At the HSE06+BSE level, ScNbO4 (scandium orthoniobate) (I4_1/amd, No. 141) (on the lattice of ScVO4) shows a refractive index at 589 nm with excitons of 2.230.

At the HSE06+BSE level, andalusite (Al2SiO5) shows a refractive index at 589 nm with excitons of 1.685. In experiments on it, the refractive index is 1.638 (andalusite, at 589 nm, mean over optical directions).

According to HSE06+BSE, ZnMg3O4 (Pmmm, No. 47) has a refractive index at 589 nm with excitons of 1.917.

According to G0W0+BSE, ZnMgO2 (I4_1/amd, No. 141) (-2.25% biaxial strain in the (001) plane, other dimensions held) has a refractive index at 589 nm with excitons of 1.912.

At the HSE06+BSE level, La2RbCsO4 (P-6m2, No. 187) (-1.5% biaxial strain in the (0001) plane) shows a refractive index at 589 nm with excitons of 2.058.

According to HSE06+BSE, Sc2BaSnO6 (R3) has a refractive index at 589 nm with excitons of 2.132.

According to HSE06+BSE, InGa2AlO6 (R-3) (+0.75% biaxial strain in the (0001) plane) has a refractive index at 589 nm with excitons of 1.999.

According to HSE06+BSE, BaSrAl4S4Se4 (C222) (at 6 GPa) has a refractive index at 589 nm with excitons of 2.542.

According to G0W0+BSE, ZnSiS3 (R-3, No. 148) has a refractive index at 589 nm with excitons of 2.787.

At the HSE06+BSE level, MgTe (magnesium telluride) (R3m, No. 160) shows a refractive index at 589 nm with excitons of 2.729.

At the HSE06+BSE level, Lu2Hf2O7 (C2/m) shows a refractive index at 589 nm with excitons of 1.967.

At the G0W0+BSE level, LaScO3 (lanthanum scandium oxide) (R3c, No. 161) shows a refractive index at 589 nm with excitons of 2.146. In experiments on LaScO3 (Pnma), the refractive index is 2.15 (film, ellipsometry at 400 nm).

According to HSE06+BSE, InBa2O3Cl (P4/nmm, No. 129) has a refractive index at 589 nm with excitons of 2.068.

According to HSE06+BSE, Mg2SbN3 (Cmc2_1, No. 36) (on the lattice of Mg2AsN3) has a refractive index at 589 nm with excitons of 2.319.

At the G0W0+BSE level, c-boron monoarsenide (-1% uniaxial strain along [001]) shows a refractive index at 589 nm with excitons of 3.363. In the lab, unstrained BAs (F-43m) shows a refractive index of 3.02 (single crystal, at 778 nm, Brewster angle).

At the HSE06+BSE level, ZrCaGeO5 (C2/c, No. 15) (-0.8% biaxial strain in the (001) plane) shows a refractive index at 589 nm with excitons of 2.007.

At the HSE06+BSE level, chalcopyrite beryllium silicon nitride (+1.5% biaxial strain in the (100) plane) shows a refractive index at 589 nm with excitons of 2.184.

According to HSE06+BSE, GeSiO4 (Cmmm, No. 65) (at 6 GPa) has a refractive index at 589 nm with excitons of 1.915.

According to HSE06+BSE, HfSnO4 (P21/c) has a refractive index at 589 nm with excitons of 2.059.

According to HSE06+BSE, zinc metasilicate ilmenite (at 5 GPa) has a refractive index at 589 nm with excitons of 1.903. In the lab, ZnSiO3 (amorphous) at ambient pressure shows a refractive index of 1.65 (at 589 nm).

According to HSE06+BSE, ZrLaPO6 (P312, No. 149) has a refractive index at 589 nm with excitons of 1.994.

According to HSE06+BSE, GaInMgO4 (R3m, No. 160) (-2% biaxial strain in the (0001) plane) has a refractive index at 589 nm with excitons of 1.955.

At the HSE06+BSE level, AlAuO2 (Pna2_1, No. 33) shows a refractive index at 589 nm with excitons of 2.258.

According to HSE06+BSE, SnPbSi2O8 (Cmmm) (on the lattice of SnGeSi2O8) has a refractive index at 589 nm with excitons of 1.966.